Benchmark for Cs4CdBi2Cl12 (R-3m)

Lattice constant c
- measured: 37.24 Å (298 K, powder XRD)
- calculated, r²SCAN: 37.4 Å

Highest zone-center phonon (calculated without LO-TO splitting)
- measured: 291 cm⁻¹ (powder, Raman)
- calculated, PET-OMAD-S (machine-learned potential): 285.4 cm⁻¹
- calculated, r2SCAN+rVV10: 297 cm⁻¹

Band gap
- measured: 3.33 eV (optical gap, powder, diffuse reflectance)
- measured: 3.2 eV (optical gap, powder, diffuse reflectance)
- calculated, r2SCAN+rVV10: 3.33 eV
- calculated, rSCAN: 3.34 eV
- calculated, HSE06: 3.86 eV
- calculated, PBEsol: 2.78 eV
- calculated, WC: 2.83 eV
- calculated, B3LYP: 4.28 eV
- calculated, r²SCAN: 3.39 eV
- calculated, MS0: 3.26 eV

Lattice constant a
- measured: 7.588 Å (298 K, powder XRD)
- calculated, r²SCAN: 7.627 Å